First-principles data

When In in Fm-3m is calculated with DFT (PBEsol), the atomic volume is 25.5 Å³/atom. In experiments on In (I4/mmm), the volume is 25.49 Å³/atom (diffraction).
When rhombohedral Ti$_{3}$Nb$_{2}$N$_{5}$ in R$\bar{3}$m is calculated with r2SCAN meta-GGA, the atomic volume is 10.0 Å³/atom.
When antifluorite potassium monoxide (-0.8% [111] uniaxial strain) is calculated with PET-OMAD-S (machine-learned potential) (remark: without LO-TO splitting), the maximum zone-center phonon frequency (no LO-TO splitting) is 204 cm⁻¹.
We ran DFT-LDA on cubic Ni$_{2}$MgGe in Fm$\bar{3}$m and found that its theoretical E$_{g}$ is 0.00 eV.
We ran DFT (PBE) on monoclinic Ag$_{4}$PdAuSn$_{2}$ in Pm (keeping the Ag$_{4}$PdNiSn$_{2}$ lattice) and found that its density of states within about 0.2 eV of the Fermi energy is 0.295 states/eV per atom.
We ran PET-OMAD-S (machine-learned potential) on monoclinic ordered Zr$_{0.25}$Hf$_{0.75}$Si in Pm and found that its atomic volume is 16.9 Å³/atom.
When rhombohedral NiCO$_{3}$ (nickel(II) carbonate) in R$\bar{3}$c is calculated with DFT (PBEsol) (remark: not the ground state), the theoretical E$_{g}$ is 0.81 eV.
When monoclinic CdSiO$_{3}$ (cadmium metasilicate) in C2/m is calculated with DFT (PBEsol), the ρ is 5.814 g/cm^3, the mean NN distance is 1.820 angstrom, the cell parameter a is 11.38 angstrom, the lattice parameter b is 2.849 angstrom, the lattice parameter c is 6.932 angstrom and the conventional unit cell angle β is 106.8 degrees. In the lab, CdSiO3 (rhombic) shows a density of 4.93 g/cm³.
We ran DFT (PBEsol) on triclinic ordered PtSe$_{0.5}$Te$_{1.5}$ in P$\bar{1}$ and found that its ρ is 10.16 g/cm^3, its mean NN distance is 2.620 angstrom, its cell parameter a is 6.442 angstrom, its lattice parameter b is 6.472 angstrom and its lattice parameter c is 7.945 angstrom.
When Pb6SeTe5 in P-3m1 (+2% uniaxial strain along [11-20]) is calculated with LAK, the theoretical E$_{g}$ is 1.06 eV.
We ran DFT (PBEsol) on LuCu2In in Fm-3m (on the lattice of LuAu2In) and found that its density of states within about 0.2 eV of the Fermi energy is 0.396 states/eV per atom and its mean Fermi speed is 7.219 10⁵ m/s.
We ran DFT (PBEsol) on tetragonal LaSc$_{2}$S$_{4}$Br in P4/mmm and found that its elastic constant C$_{13}$ is 36.50 GPa, its elastic constant C$_{33}$ is 74.99 GPa, its elastic constant C$_{44}$ is 6.70 GPa, its Poisson's ratio (Voigt–Reuss–Hill average) is 0.377, its longitudinal sound speed in the polycrystalline material is 4.946 km s⁻¹ and its speed of sound (shear waves, polycrystal) is 2.199 km s⁻¹.
We ran PBE+D3(BJ) on Ti3ReS8 in Pmm2 and found that its density of states within about 0.4 eV of the Fermi energy is 0.363 states/eV per atom.
When trigonal Pb$_{6}$S$_{5}$Se in P$\bar{3}$m1 is calculated with DFT (PBE) (remark: doubtful), the reciprocal of the direction-averaged inverse hole effective mass is 0.143 mₑ.
When TaNbN2 in P-3m1 is calculated with PET-OMat-S (machine-learned potential), the E$_{form}$ is -0.95 eV per atom.
We ran PET-MAD-S 1.6+D3(BJ) (machine-learned potential) on Sr2TiSnO6 in Fm-3m (+1% biaxial strain in the (110) plane) and found that its atomic volume is 12.7 Å³/atom.
When cubic perovskite rubidium lead triiodide is calculated with DFT (PBE), the electron effective mass m* is 0.17 mₑ.
When trigonal ordered Ga$_{0.5}$Al$_{0.5}$Sb in P3m1 is calculated with PW91, the atomic volume is 30.3 Å³/atom.
When Sn in Pm-3m is calculated with r2SCAN meta-GGA, the ρ is 6.893 g/cm^3, the mean NN distance is 3.058 angstrom, the cell parameter a is 3.058 angstrom and the average Sn-site bond length (6 nearest neighbors) is 3.058 angstrom. In the lab, Sn (A5, I41/amd) shows a density of 7.3 g/cm³ (298 K).
We ran DFT (PBEsol) on trigonal GaAl$_{2}$N$_{3}$ in P3m1 and found that its atomic volume is 10.8 Å³/atom.
When zinc blende cadmium(II) sulfide is calculated with DFT (PBE) (remark: without LO-TO splitting), the maximum zone-center phonon frequency (no LO-TO splitting) is 217 cm⁻¹. Measurements on CdS (F-43m) find a highest zone-centre phonon of 246 cm⁻¹ (film, 4.1 nm, 100 K, in situ resonant Raman).
When Hf2ZrS6 in C2/m (+3% biaxial strain in the (001) plane) is calculated with PBE+D3(BJ), the cell parameter a is 19.32 angstrom, the lattice parameter b is 3.720 angstrom, the lattice parameter c is 5.668 angstrom, the ρ is 5.223 g/cm^3, the mean NN distance is 2.560 angstrom and the minimum first-shell coordination distance d$_{min}$ of S is 2.556 angstrom.
When orthorhombic Nb$_{3}$Mo$_{3}$Al$_{2}$ in Pmm2 (+1.6% [100] uniaxial strain, lateral dimensions fixed) is calculated with revTPSS, the density of states within about 0.2 eV of the Fermi energy is 0.938 states/eV per atom.
We ran GFN1-xTB (tight binding) on a sheet of W2MoS3Se3 (+2% biaxial strain in its plane) and found that its electron effective mass m* is 0.49 mₑ.